Within r²SCAN+SOC, NbWS2Se2 (P-6m2) is found to have a theoretical VBM–CBM gap of 0.00 eV.
the (010) Sb4Se3Te3 surface (C2/m) (film thickness 6.2 Å) was studied in GGA-PBE, where its average nearest-neighbour interatomic distance equals 2.699 Å, its film thickness measured between the outermost atomic centers equals 4.322 Å and its shortest interatomic distance d_min equals 2.475 Å.
Within LDA, the (10-11) AlCu4 surface (R-3m) (film thickness 6.8 Å) is found to have an E_vac − EF of 4.56 eV.
Within GGA-PBEsol, the (110) Cu2SrN2 surface (P2/m) (film thickness 10.0 Å) is found to have an E_vac − EF of 3.55 eV.
CrAuS2 (R-3m) was studied in HSE, where its net spin moment equals 0.75 μ_B/atom.
Within LDA (VWN), a neutral Ru-on-Ni antisite in RuNiAl2 (Fm-3m) (32-atom cell) is found to have a density of electronic states g(E) within roughly 0.4 eV on either side of the Fermi level of 0.276 states/eV per atom.
Within HSE, the (11-20) AlGa2AsSb2 surface (P3m1) (film thickness 4.2 Å) is found to have a CBM depth below vacuum of 3.49 eV.
Within HSE, the (001) surface of TiSiO4 (P21) (4.8 Å film) is found to have an ionization potential (IP) of 7.16 eV.
A (100) slab of zirconium titanate (ZrTiO4) (I-4m2) (film thickness 7.8 Å) was studied in HSE03, where its theoretical lowest direct band-gap energy E_dir equals 4.488 eV. Experimentally, bulk ZrTiO4 (alloy, Pbcn) has a band gap of 3.65 eV (diffuse reflectance at room temperature).
Within GGA-PBE, Bi substituting for Nb (next to 6 N) in TaNb2CN2 (P3m1) (12.5% Bi) is found to have a unit cell dimension a of 3.029 Å, a lattice constant c of 8.719 Å, a mean distance between the dopant and its 6 nearest neighbours of 2.457 Å and a per-atom volume change ΔV/V0 of 3.760 %.
Within r²SCAN, L12 Ni3Pt (Pm-3m) is found to have a density of electronic states g(E) within roughly 0.4 eV on either side of the Fermi level of 1.153 states/eV per atom, a spin polarisation of the electronic states near the Fermi level of -69.99 % and a maximum local spin moment of 0.804 Bohr magnetons.
A (111) thin film of cadmium fluoride (CdF2) (film thickness ~10 Å) was studied in GGA-PBEsol, where its theoretical VBM–CBM gap equals 2.98 eV.
A neutral N-site vacancy (next to 3 In and 3 Sc) in GaInScN3 (P3m1) (supercell of 24 atoms) was studied in GGA-PBEsol, where its mean outward relaxation of the nearest neighbours around the defect equals -0.001 Å and its largest atomic shift in the host crystal equals 0.072 Å.
Within GGA-PBE, MnP-type WP (Pnma) is found to have a unit cell dimension a of 5.755 Å, a b-axis length of 3.270 Å and a lattice constant c of 6.251 Å. As measured, WP (Pnma) has a = 5.722, b = 3.243, c = 6.211 Å (MnP-type orthorhombic, 300 K, Pnma setting, powder X-ray diffraction, on the paper's own axes).
Within LDA, a sheet of MnCl3 (P3212) (1 layer) (remark: not the ground state) is found to have a CBM depth below vacuum of 6.46 eV.
A (11-20) slab of cesium hexafluorostannate (Cs2SnF6) (P-3m1) (film thickness 6.3 Å) was studied in PBE+D3(BJ) (remark: doubtful: it includes the strain energy of another functional's geometry), where its γ_surf equals 0.42 J/m2.
Within optB86b-vdW, a (110) thin film of tungsten (W) (film thickness ~11 Å) is found to have a theoretical VBM–CBM gap of 0.00 eV.
the (010) Fe3Mn surface (Cmmm) (film thickness 4.0 Å) was studied in GGA-PBE (remark: doubtful), where its average nearest-neighbour interatomic distance equals 2.378 Å, its film thickness measured between the outermost atomic centers equals 2.028 Å and its shortest interatomic distance d_min equals 2.198 Å.
Within GGA-PBEsol, a (010) slab of zirconia (ZrO2) (Pnma) (film thickness 6.0 Å) is found to have a γ_surf of 0.51 J/m2. As measured, ZrO2 (monoclinic, P21/c) has a mean surface energy of 1.9 J/m² (surface enthalpy, derived from calorimetric data).
Within BLYP, RbCsSb2O6 (Fm-3m) is found to have a V/N of 15.1 Å^3/atom.
Within GGA-PBE, the (11-20) surface of In3PSb2 (P3m1) (4.5 Å film) (remark: doubtful: it includes the strain energy of another functional's geometry) is found to have a γ_surf of 0.32 J/m2.
Within GGA-PBEsol, the (100) SnRh2V surface (I4/mmm) (film thickness 8.0 Å) is found to have an E_vac − EF of 4.39 eV.
Within r²SCANh+D4, the (100) alpha-cadmium sulfate surface (film thickness 6.5 Å) is found to have a CBM depth below vacuum of 3.93 eV.
the (0001) SiSn surface (P63/mmc) (6.9 Å slab, dangling bonds saturated with H) was studied in HSE06@PBE, where its theoretical VBM–CBM gap equals 1.32 eV.
A (001) slab of iron (Fe) (Fm-3m) (film thickness 3.4 Å) was studied in GGA-PBE (remark: doubtful), where its maximum local spin moment equals 2.704 Bohr magnetons.
Within HSE06@PBE, Ge2N2O (Imm2) is found to have a theoretical lowest direct band-gap energy E_dir of 4.112 eV.
The (11-20) surface of Ga2AsSb (P3m1) (8.3 Å film) was studied in LDA, where its CBM depth below vacuum equals 4.14 eV.
Within revTPSS, GaInNSb (R3m) is found to have a density of electronic states g(E) within roughly 0.4 eV on either side of the Fermi level of 0.233 states/eV per atom.
Hg substituting for In in InGaScSb3 (I4mm) (1 in 5) was studied in PET-MAD-S 1.6 (machine-learned potential), where its substitution energy equals 0.66 eV.
Si at the Sb position in HgSb2O6 (P-31m) (1/6 substitution) was studied in GGA-PBE, where its unit cell dimension a equals 5.276 Å, its lattice constant c equals 4.953 Å, its mean distance between the dopant and its 6 nearest neighbours equals 1.820 Å and its per-atom volume change ΔV/V0 equals -4.607 %.
Within GGA-PBE, a (010) thin film of Zn2MgO3 (around 15 Å thick, {110} surface in the parent cubic setting, substitutional Cd on the outermost Zn sites) is found to have a theoretical VBM–CBM gap of 0.92 eV.
Within GGA-PBEsol, a neutral Sn-site vacancy (site 1 of 2) in tin carbide (SnC) (P63mc) (supercell of 32 atoms) is found to have a mean outward relaxation of the nearest neighbours around the defect of 0.196 Å and a largest atomic shift in the host crystal of 0.211 Å.